* titanium(IV) oxide(B) (C2/m): DFT (r2SCAN) shear modulus 67 GPa, Young's modulus 182 GPa [observed: TiO2 (P42/mnm): shear modulus 111.6 GPa (Hill average of measured elastic constants); TiO2 (rutile, P42/mnm): Young's modulus 290 GPa]
* Ge2Ti3 (211) surface (P4/mbm): DFT (r2SCAN) surface energy 1.79 J/m2
* MoO48Sc7W12 (P1): DFT (r2SCAN) density 4.51 g/cm³, energy above competing phases 11 meV/atom, cohesive energy 6.62 eV/atom
* Ca2Fe2N3 (C2/m): DFT (r2SCAN) formation energy -0.73 eV/atom